Calculated properties

Task: estimate the r2SCAN+D3(BJ)-ATM result for a neutral Al vacancy (V_{Al}) in Sr2AlGeAs (P-1) (supercell size: 30 atoms, reference: pure elements) (remark: doubtful: it includes the strain energy of another functional's geometry).
Answer: formation energy 1.48 eV

Task: estimate the vdW-DF3-opt2 result for the (10-10) surface of Nb2Ni3Si (P63/mmc) (8.3 Å film).
Answer: vacuum work function 4.41 eV

Task: estimate the HSE result for a neutral Ca-on-Al antisite in Ca5Mg4Al (P4/mmm) (40-atom cell, from the pure elements) (remark: doubtful: it includes the strain energy of another functional's geometry).
Answer: formation energy 0.66 eV

Task: estimate the r²SCAN result for a neutral Ga antisite on the In site (Ga_{In}) (site 1 of 2) in In4GaTe3Se2 (C2/m) (30-atom supercell).
Answer: average outward displacement of the defect's nearest neighbors 0.012 Å and maximum atomic displacement in the host lattice 0.054 Å

Task: estimate the BEEF-vdW result for a thin (110)-oriented layer of Ni4Zn (≈12-Å-thick layer, film plane {210} in the underlying cubic frame, outermost Ni exchanged for Cu).
Answer: net magnetic moment μ 0.18 Bohr magnetons per atom

Q: What does rVV10 give for As incorporated on the Sn sublattice (As_{Sn}) (6-fold site) in tritin octafluoride (Sn3F8) (P2_1/c) (1 out of 12) (remark: doubtful: the cell isn't fully relaxed)?
A: The theoretical widest DOS gap near the Fermi level EF is 1.534 eV and the theoretical gap between the highest occupied and lowest unoccupied levels is 0.208 eV.

Q: What does DD-RSH-CAM give for Co substituting for Cu in MgCu2SiSe4 (Pmn21) (1 in 8)?
A: The theoretical widest DOS gap near the Fermi level EF is 2.083 eV, the theoretical gap between the highest occupied and lowest unoccupied levels is 2.083 eV, the total magnetization of the cell is 2 μ_B and the largest local spin magnetic moment μ_spin is 1.998 μ_B.

Task: estimate the r2SCAN+D4 result for the (100) surface of CaLa2ThN4 (I4/mmm) (7.7 Å film).
Answer: theoretical electronic band gap 1.49 eV

Task: estimate the GGA-PBEsol result for Bi substituting for Ti in Ti3AlC (R-3m) (1 in 21).
Answer: mean density of states in a window of roughly ±0.4 eV centred on EF 0.771 states/eV per atom

Q: What does HSE give for the (100) surface of VSn2 (I4/mcm) (10.0 Å film) (remark: doubtful: it includes the strain energy of another functional's geometry)?
A: The specific surface energy is 1.65 J/m².

Q: What does vdW-DF-cx give for P incorporated on the Te sublattice (P_{Te}) (site 2 of 2) in Y4SiSbTe2 (P2/m) (25% P doping)?
A: The mean density of states in a window of roughly ±0.4 eV centred on EF is 0.241 states/eV per atom.

Task: estimate the HSE result for the (11-20) surface of Pb2CdSnSe4 (R3m) (6.3 Å thick).
Answer: electron affinity (EA) 4.23 eV

Q: What does r²SCAN give for the (311) surface of L12 CrPt3 (4.7 Å thick)?
A: The net magnetic moment μ is 0.72 Bohr magnetons per atom.

Task: estimate the HSE result for the (100) surface of ScNi2Ge2 (I4/mmm) (3.9 Å film).
Answer: theoretical electronic band gap 0.00 eV

Task: estimate the HSE result for Ag7Sn3 (C2/m).
Answer: mean density of states in a window of roughly ±0.4 eV centred on EF 0.274 states/eV per atom

Q: What does r²SCAN give for B incorporated on the C sublattice (B_{C}) in MgZr3C2 (P6_3/mmc) (1 out of 12)?
A: The a-axis length is 3.352 Å, the unit cell dimension c is 21.36 Å, the ⟨d⟩ from the doped site to its 6 NNs is 2.373 Å and the lattice volume change on a per-atom basis is 0.802 %.

Q: What does GGA-PBEsol give for a neutral H interstitial (H_{i}) in Co5Pt7 (Cm) (36-atom supercell)?
A: The mean density of states in a window of roughly ±0.4 eV centred on EF is 1.080 states/eV per atom, the spin polarisation near the Fermi level is -40.21 %, the total magnetization of the cell is 32.9 μ_B and the largest local spin magnetic moment μ_spin is 1.896 μ_B.

In experiments on undoped BiTaO4 (P-1), the band gap is 2.77 eV (powder, UV-visible diffuse reflectance).
Task: estimate the HSE result for La incorporated on the Ta sublattice (La_{Ta}) (site 1 of 2) in β-bismuth orthotantalate (1 out of 4) (remark: doubtful).
Answer: theoretical widest DOS gap near the Fermi level EF 2.460 eV

Task: estimate the vdW-DF-C09 result for Sc6SiGe2Br6 (C2/m).
Answer: mean density of states in a window of roughly ±0.4 eV centred on EF 0.227 states/eV per atom

Q: What does rVV10 give for a free-standing 2D crystal of ZrSn2Se6 (P-31m) (thickness of 2 layers) (remark: doubtful: the cells may differ in a second way, such as a distortion that only some of them made, so their differences needn't come from the stated change)?
A: The ionization potential is 6.12 eV.

Q: What does GGA-PBEsol give for the (10-10) surface of Nb6CN2 (P-31m) (4.6 Å film)?
A: The vacuum work function is 3.54 eV.

Q: What does r²SCAN give for KSrCaBiO5 (Imm2)?
A: The average electron effective mass is 0.58 m_0.

Task: estimate the GGA-PBEsol result for the (100) surface of CoAgAl2 (I-4m2) (7.3 Å thick).
Answer: specific surface energy 1.71 J/m²

Task: estimate the r²SCAN result for the (010) surface of YSc2CuAl3Ge2 (Amm2) (5.9 Å thick).
Answer: mean density of states in a window of roughly ±0.2 eV centred on EF 0.228 states/eV per atom